Mn-Bi compound Mn₂Bi₃, slab model of the (0001) surface, about 9 Å thick, with Re for the outermost Mn by DFT (PBEsol) → electron work function 3.83 eV
HfPd2Sn, (110) film, about 9 Å thick, with Mg for the outermost Hf by hybrid DFT (HSE06) → electronic density of states near the Fermi level (within about 0.2 eV) 0.407 states/eV per atom
ordered Ba₀.₇₅Ca₀.₂₅Se [Cmmm] by hybrid DFT (HSE06) → unit cell dimension a 9.163 Å, unit-cell parameter b 12.95 Å, lattice constant c 4.581 Å
hafnium niobium tungsten carbide (Hf₂NbWC₄) [P-1] by DFT (r2SCAN) → unit cell dimension a 3.186 Å, unit-cell parameter b 5.517 Å, lattice constant c 5.555 Å
YFBr2, neutral F vacancy in a sheet, 36-atom cell, from the pure elements by SevenNet-0 (machine-learned potential) → formation enthalpy 5.58 eV
PbCsCl₂Br [P4/mbm], (1 0 0) face, 7.7 Å film by DFT (r2SCAN) → calculated electronic band gap 3.31 eV [experimental value: bulk PbCsCl2Br (alloy, Pnma): band gap 2.88 eV]
Ga2Te5 [I4/m] by DFT (r2SCAN) → bulk modulus 19 GPa
Ba-Sr-Pd compound Ba₂SrPd₉ [C2/m], neutral interstitial Ba, 36-atom cell, from the pure elements by MS-B86bl (remark: doubtful: it includes the strain energy of another functional's geometry) → formation enthalpy 2.09 eV
ordered Mg₀.₂₅Zn₀.₇₅O [P2₁/m], neutral Zn-site vacancy (site 1 of 3), 32-atom cell, from the pure elements by MACE-MPA-0 (machine-learned potential) → formation enthalpy 3.12 eV
lithium scandium palladium germanide (LiScPdGe) [F-43m], (1 1 0) face, 6.6 Å film by DFT (PBEsol) → electron work function 3.10 eV
MnAl12 [Im-3], Pd substituting for Al, 1 in 24 by rev-vdW-DF2 → electronic density of states near the Fermi level (within about 0.4 eV) 0.379 states/eV per atom
cesium strontium nitride (CsSrN₉) [C2/c], neutral Sr-site vacancy, 44-atom cell by DFT (r2SCAN) → average displacement of first-nearest-neighbor atoms away from the defect site 0.394 Å, largest displacement magnitude among host-lattice atoms 0.791 Å